| crystal | symmetry | case | theory | remark | result | experiment |
|---|---|---|---|---|---|---|
| CuPt-ordered In₀.₅Ga₀.₅Sb | - | - | WC | - | density of states within about 0.2 eV of the Fermi level 0.021 states/eV per atom | - |
| SrSnO3 | Imma | - | LAK | - | volume 13.5 Å³ per atom | SrSnO3 (Pnma): volume 13.13 Å³/atom (diffraction) |
| BaPbHf₂O₆ | P4/mmm | +2.25% shear strain between [110] and [001] | DFT (PBEsol) | doubtful | hole mass (harmonic mean over directions) 1.516 m_e | - |
| B₃N₂Sb | P6̄m2 | - | r²SCAN+rVV10 | - | formation energy 1.46 eV per atom | - |
| BiSbSe₃ | - | 2D sheet | r²SCAN+D3(BJ) | doubtful | electron affinity 5.01 eV | - |
| TlGaSb₂ | P4̄m2 | - | revPBE | - | volume 35.1 Å³ per atom | - |
| HfTaC₂ | P4/mmm | - | MACE-MPA-0 (machine-learned potential) | - | lowest optical phonon at the zone centre (negative if imaginary) 140.0 cm⁻¹ | - |
| ordered Sn₀.₇₅Si₀.₂₅O₂ | Immm | +0.75% biaxial strain in the (001) plane | DFT (PBE) | - | hole mass (harmonic mean over directions) 1.507 m_e; energy relative to the unstrained cell 1.885 meV/atom; mean in-plane stress, positive in tension 3.357 GPa | - |
| ordered Mg₀.₇₅Zn₀.₂₅O | R3̄m | - | PET-OMat-S+D3(BJ) (machine-learned potential) | - | shear modulus (Hill average) 103.4 GPa; Young's modulus (Hill average) 257.0 GPa; elastic constant C11 321.4 GPa; elastic constant C12 92.94 GPa; elastic constant C13 84.12 GPa; elastic constant C33 336.9 GPa | - |
| Sc₆MgCdC₂ | Fm3̄m | - | r2SCAN meta-GGA | - | density of states within about 0.2 eV of the Fermi level 1.129 states/eV per atom | - |
| Mg₂ZnO₃ | P3̄m1 | -1% biaxial strain in the (0001) plane | DFT (PBEsol) | - | lattice constant a 3.442 Å; lattice constant c 12.88 Å; density 4.070 g/cm³; mean distance to the nearest neighbour 1.988 Å; shortest distance from O to its first shell of neighbours 1.987 Å; longest distance from O to its first shell of neighbours 2.212 Å | - |
| Sc₂PCl | Fmmm | at 3 GPa | DFT-LDA | - | density of states within about 0.2 eV of the Fermi level 0.577 states/eV per atom | - |
| PtCdSb₃ | I4mm | - | MACE-MPA-0 (machine-learned potential) | doubtful: it includes the strain energy of another functional's geometry | formation energy 0.06 eV per atom | - |
| In₂GaAl₃As₆ | Cm | +1% biaxial strain in the (010) plane | DFT (PBE) | - | energy relative to the unstrained cell 1.928 meV/atom; mean in-plane stress, positive in tension 1.228 GPa | - |
| MnZnTe₂ | R3m | - | r²SCAN+rVV10 | not the ground state | largest spin moment on one atom 4.389 μB | - |
| ordered Mg₀.₅Zn₀.₅S | P4̄m2 | - | HSE06@PBE | - | calculated band gap 3.78 eV | - |
| PbHg₂ZnTe₄ | P1 | - | PBE+D3(BJ) | doubtful: it includes the strain energy of another functional's geometry | energy relative to the Pmm2 order -29.03 meV/atom | - |
| TlGaSeTe | P4₂/mcm | - | MACE-MPA-0 (machine-learned potential) | - | highest zone-centre vibration of the computed cell 231.5 cm⁻¹; energy relative to the Fmmm order 4.773 meV/atom | - |
| Ga₂Al₂GeO₈ | Cm | +1.6% biaxial strain in the (001) plane, other dimensions held | DFT (PBE) | - | mean distance to the nearest neighbour 1.858 Å; shortest distance from Al to its first shell of neighbours 1.790 Å; longest distance from Al to its first shell of neighbours 2.036 Å | - |
| Al₃P₂As | P3m1 | - | r2SCAN meta-GGA | - | calculated band gap 1.71 eV | - |
| zinc-blende mercury selenide | - | - | PET-MAD-S 1.6 (machine-learned potential) | - | volume 29.8 Å³ per atom | volume 27.98 Å³/atom (diffraction) |
| La₂Ag₄InGa | R3̄m | - | DFT (PBE) | - | density of states within about 0.2 eV of the Fermi level 0.377 states/eV per atom | - |
| Ti2Nb3WN6 | P3m1 | - | LAK | - | density of states within about 0.4 eV of the Fermi level 0.426 states/eV per atom | - |
| Pt₂Pd₂GeSi | Cm | -2.4% uniaxial strain along [010] | r2SCAN meta-GGA | - | lattice constant a 7.333 Å; lattice constant b 3.861 Å; lattice constant c 13.57 Å; density 12.25 g/cm³; mean distance to the nearest neighbour 2.457 Å; shortest distance from Pd to its first shell of neighbours 2.439 Å | - |
| BaMnPb₂ | I4/mmm | - | MACE-MPA-0 (machine-learned potential) | - | elastic constant C11 41.95 GPa; elastic constant C12 22.08 GPa; elastic constant C13 26.78 GPa; elastic constant C33 47.33 GPa; elastic constant C44 -1.61 GPa | - |
| NiZn4 | Im-3m | - | DFT (PBEsol) | doubtful | density of states within about 0.2 eV of the Fermi level 0.265 states/eV per atom | - |
| ordered In₀.₅Sc₀.₅N | R3m | - | PET-OMat-S (machine-learned potential) | - | volume 15.4 Å³ per atom | - |
| Ta5NbN6 | Cm | +1% uniaxial strain along [100] | PET-MAD-S 1.6 (machine-learned potential) | - | volume 11.5 Å³ per atom | - |
| TiVP₂ | Imm2 | - | DFT-LDA | doubtful: the smearing may have much effect on the result | net magnetic moment 0.00 μB per atom | - |
| Sn₄Se₄TeS₃ | - | 2D sheet | DFT (PBEsol) | - | formation energy -0.31 eV per atom | - |
| Ga₃TeSeS | - | 2D sheet | DFT (PBEsol) | - | ionization potential 5.64 eV | - |
| TaHf₂NbGe₄ | Pmmm | - | PW91 | doubtful: it includes the strain energy of another functional's geometry | formation energy -0.25 eV per atom | - |